First-principles data

formula  space group  system  method  remark  calculated energy band gap [eV]  measured
Sn3GeS2Se6  P3m1  -0.8% isotropic strain within the (0001) plane  r²SCAN+D3(BJ)  -  0.22  -
In3AlP4  Pm  -  DFT-LDA  -  0.90  In3AlP4 (alloy, P63mc): band gap 2.05 eV (nanostructure, 300 K, cathodoluminescence)
TiFe4S4  I4/m  -  hybrid DFT (HSE06)  doubtful  0.00  -
FeSi-type RuGe  -  uniaxial [111] strain of +2%, laterally clamped  HSE12s  -  0.59  unstrained RuGe (B20 cubic, P213): band gap 0.15 eV (ceramic, electrical resistivity)
Cu2CaSnSSe3  Cm  -  PBE0+SOC  -  2.24  -
RbHgBiCl6  P312  -  hybrid DFT (HSE06)  -  4.07  -
SrPb3O4  I4mm  -  mBJ  -  2.74  -
Li4AgAu3Se4  C2/m  at the lattice parameters of Li4AgAu3S4  DFT (r2SCAN)  -  1.48  -
Zr2NbMo5  C2/m  at the lattice parameters of Ti2NbMo5  r²SCAN+SOC  -  0.00  -
RbSr2TaO5  Immm  -  evGW0@r²SCAN  -  5.51  -
ScNbMoGa  P4mm  +0.5% biaxial strain in the (110) plane  HISS  -  0.00  -
ICl  Cmcm  -  HSE06+D3  -  2.82  -
Rb4BiAsSb4  Fmm2  -  hybrid DFT (HSE06)  -  0.57  -
Y4GaN5  Immm  at the lattice parameters of Sc4GaN5  DFT-LDA  doubtful: the gap is so narrow that the bands may be crossed or inverted  0.03  -
PbCd5Te3S3  P1  -  DFT (PBEsol)  -  1.06  -
SrPdO3  P63mc  -  hybrid DFT (HSE06)  -  3.28  -
K4Au4Se2TeS  Imm2  -  DFT (r2SCAN)  -  2.20  -
MgZn3Se2Te2  P3m1  -  PBEsol0  -  2.23  -
InAl4P2Sb3  Cm  -  hybrid DFT (HSE06)  -  1.32  -
Nb5Co  P2/m  -  DFT (PBEsol)  -  0.00  -
La3HF2Cl6  Cm  -  HSE06+D3(BJ)  -  5.60  -
NaBe4Sb3  R-3m  -  DFT (PBEsol)  -  0.00  -
WMoPt2  Pmm2  -  DFT-LDA  -  0.00  -
In3Al2P4N  R3m  -  hybrid DFT (HSE06)  -  0.21  -